When Ga3In2N4Sb (space group Cm, No. 8) is calculated with DFT (r2SCAN), the mean atomic volume is 15.7 Å^3/atom.
When BaAl4O7 (space group C2/c, No. 15) (+2.4% [001] uniaxial strain) is calculated with DFT (r2SCAN), the mean atomic volume is 14.0 Å^3/atom.
When InAl3Sb3As (space group P3m1, No. 156) is calculated with DFT (r2SCAN), the mean atomic volume is 29.1 Å^3/atom.
When CoHfF6 (space group R-3) is calculated with DFT-PBEsol, the mean atomic volume is 15.9 Å^3/atom.
When B7N5P2 (space group R3m, No. 160) is calculated with DFT (r2SCAN), the mean atomic volume is 7.4 Å^3/atom.
When Al2Si2O7 (space group P21/m, No. 11) is calculated with DFT (r2SCAN), the mean atomic volume is 10.2 Å^3/atom.
We ran DFT (r2SCAN) on CrFeB4 (space group P6/mmm, No. 191) (remark: doubtful: it relaxed to a cell whose proportions differ from the given one's by over 8%) and found that its mean atomic volume is 8.0 Å^3/atom.
When W2Mo2SeTe7 (space group P3m1, No. 156) (+2% [1-100] uniaxial strain) is calculated with rev-vdW-DF2, the mean atomic volume is 25.1 Å^3/atom.
We ran DFT-PBEsol on MgBi2O6 (space group P-31m, No. 162) and found that its mean atomic volume is 12.9 Å^3/atom.
We ran DFT-PBEsol on LiGaSe2 (space group I-42d) and found that its mean atomic volume is 23.3 Å^3/atom. Experiment gives LiGaSe2 (Pna21) a volume of 22.98 Å³/atom (diffraction).
We ran DFT (r2SCAN) on PdNiAu6 (space group I4/mmm, No. 139) and found that its mean atomic volume is 16.4 Å^3/atom.
When TiCo7 (space group P-6m2, No. 187) (biaxially strained by +1.5% in the (0001) plane) is calculated with DFT (r2SCAN) (remark: doubtful), the mean atomic volume is 11.3 Å^3/atom.